Calculated properties

Calculations on ScAuO (P4/nmm) with HSE06 yield a calculated E_gap of 0.00 eV.
Calculations on Cu3AgCl4 (I-42m) (-1.6% biaxial strain in the (001) plane) with r2SCAN+D4 yield a calculated Eg (direct) of 0.789 eV.
With SCAN, we obtain for half-Heusler HfRhAs (F-43m) a CBM effective mass of 0.14 m₀.
With BLYP, we obtain for PdPt5Fe2 (I4/mmm) (remark: not the ground state) a N(E) within ~0.2 eV of EF of 1.198 states/eV per atom, a spin polarization near EF of -41.70 % and a highest spin moment of any atom of 3.150 μB.
With HSE12, we obtain for MnCo (Pmma) (at 4 GPa) a N(E) within ~0.2 eV of EF of 0.385 states/eV per atom and a Fermi velocity averaged over the Fermi surface of 6.551 10⁵ m/s.
With r²SCAN, we obtain for alpha-Li2O a lattice parameter a of 4.573 angstrom, a crystal density of 2.075 g/cm3, a mean nearest-neighbour (NN) spacing of 1.980 angstrom, a minimum first-shell distance around Li of 1.980 angstrom and a maximum first-shell Li–neighbour separation r_max of 1.980 angstrom. When it is measured, a = 4.61 Å (300 K, neutron diffraction) and the density is 2.02 g/cm³ (cubic, 298 K).
With PBEsol, we obtain for AgCuF6 (R-3) a softest optical mode frequency at q = 0 (negative if unstable) of 86.40 cm⁻¹.
With PBEsol, we obtain for CaLaZnSbO6 (Cm) (remark: doubtful) a hole conductivity effective mass (directional harmonic mean) of 0.988 m₀.
With TM, we obtain for CaScSeS (R3m) a N(E) within ~0.2 eV of EF of 0.439 states/eV per atom and a Fermi velocity averaged over the Fermi surface of 4.851 10⁵ m/s.
With PBEsol, we obtain for CoIr7 (Fm-3m) (remark: without LO-TO splitting) a highest Γ-point phonon frequency of 215 cm⁻¹.
Calculations on YVOSe2 (C2/m) (at 5 GPa) with r²SCAN yield a maximum first-shell V–neighbour separation r_max of 2.537 angstrom and a dilatation ΔV/V of -5.004 %.
With PBEsol, we obtain for Ag3AuTeSe (R3) an average volume per atom of 22.8 Å^3/atom.
With HISS, we obtain for Ca2Co2BSi (Immm) (-3% biaxial strain in the (100) plane) a calculated E_gap of 0.00 eV.
With Stillinger-Weber (force field), we obtain for Cd2ZnSe3 (P3m1) an average volume per atom of 25.9 Å^3/atom.
With optB88-vdW, we obtain for Mg6S5 (C2/m) a hole conductivity effective mass (directional harmonic mean) of 0.585 m₀.
Calculations on Ca3La3Rh3PdPt2 (C2) with HSE06 yield an average volume per atom of 23.4 Å^3/atom.